According to CHGNet 0.3.0 (machine-learned potential), MgZnPbSnS4 [P2/m] (uniaxially strained by +2.4% along [010], zero transverse strain) (remark: without LO-TO splitting) has a highest zone-center phonon of 271 cm⁻¹.
At the rSCAN level, Al2Se2Te [I41md] (-4.5% uniaxial strain along [100]) shows a volume of 28 Å³ per atom.
At the r2SCAN level, VW2N3 [Cm] (same cell size and shape as TaW2N3) shows a mean distance to the nearest neighbour of 2.175 Å and a mean distance from the V site to its 6 nearest neighbours of 2.202 Å.
At the vdW-DF-cx level, Zn6S4SeTe [P3m1] shows a calculated smallest direct gap of 0.167 eV.
At the DD-r²SCANH level, TiSiC2 [P3m1] (under 9 GPa pressure) shows a calculated band gap of 1.5 eV.
At the r2SCAN level, ordered ZnSn0.5Ge0.5P2 [I-4] (same cell size and shape as Cd2SnGeP4) shows a mean distance to the nearest neighbour of 2.462 Å and a mean distance from the Zn site to its 4 nearest neighbours of 2.490 Å.
According to r2SCAN, In2Al4AsP3Sb2 [C2] has a calculated band gap of 0.9 eV.
According to r²SCAN+D3(BJ), AgGaSe2 [R-3m] (same cell size and shape as AgInSe2) has a density of states within about 0.2 eV of the Fermi level of 0.225 states/eV per atom and a mean Fermi velocity of 3.927 10⁵ m/s.
At the PBEsol level, Ti2VPd3Ge3 [Amm2] (remark: not the ground state; doubtful) shows a density of states within about 0.2 eV of the Fermi level of 0.675 states/eV per atom, a shear modulus (Hill average) of 74.61 GPa, a Young's modulus (Hill average) of 195.9 GPa, a Poisson's ratio (Hill average) of 0.313, a longitudinal speed of sound in a polycrystal of 5.699 km/s and a transverse speed of sound in a polycrystal of 2.974 km/s.
According to LDA, La4SeO3 [Pm-3m] has a longitudinal speed of sound in a polycrystal of 5.217 km/s, a transverse speed of sound in a polycrystal of 2.888 km/s and an elastic Debye temperature of 356.4 K.
As measured, KHO (P21/c) has a volume of 14.04 Å³/atom (diffraction). According to SevenNet-0 (machine-learned potential), KHO [P2_1] has a volume of 14 Å³ per atom.
At the PBEsol+U level, Gd3GaO6 [R3] (remark: doubtful: it includes the strain energy of another functional's geometry) shows an energy of mixing from Ga2O3 and Gd2O3 in the R-3c structure of 61.60 meV/atom.
According to HSE06, Cd2ZnSeTe2 [I-4m2] (sheared by +1.2% between the [001] and [100] axes) has a calculated band gap of 1.5 eV.
At the LDA level, RbNa2H3 [Immm] shows a bulk modulus of 22 GPa.
At the r2SCAN level, HfTiCN [I4_1md] (same cell size and shape as HfZrCN) shows a density of states within about 0.2 eV of the Fermi level of 0.336 states/eV per atom.
According to MACE-MPA-0 (machine-learned potential), SrNiAuAg [R3m] has an elastic constant C44 of 12.96 GPa, a Poisson's ratio (Hill average) of 0.311, a longitudinal speed of sound in a polycrystal of 3.062 km/s, a transverse speed of sound in a polycrystal of 1.602 km/s and an elastic Debye temperature of 186.7 K.
According to LDA, VCr2 [I4/mmm] has a calculated band gap of 0.0 eV.
At the PBEsol+D3(BJ) level, Au2AsPO8 [C2] (uniaxially strained by +3.6% along [010], zero transverse strain) shows a calculated smallest direct gap of 1.714 eV.
At the r²SCAN+SOC level, Ti3Mo3Ge2Si [P-62m] shows a calculated band gap of 0.0 eV.
According to HSE06+D3, Bi2OS2 [P4/nmm] (-1.5% biaxial strain in the (110) plane) has a strain normal to the (110) plane of 0.523 %.
At the SevenNet-0 (machine-learned potential) level, CoPt3O6 [Cmmm] (under 4 GPa pressure) (remark: not the ground state) shows a lowest optical phonon at the zone centre (negative if imaginary) of 75.15 cm⁻¹.
At the TPSS level, TiMoCu2Ge4 [P4mm] (remark: doubtful: it includes the strain energy of another functional's geometry) shows a formation energy of -0.2 eV per atom.
At the PBEsol level, BaPd2Al [Pmmn] shows a volume of 23 Å³ per atom.
At the PBEsol level, Ba2Sb2S5 [P2_1/c] shows a volume of 27 Å³ per atom.